DFT results

compound; experimental value; functional; volume [Å³/atom]
lisiguangite (BiCuPtS₃); volume = 20.32 Å³/atom (diffraction); HSE06; 20.6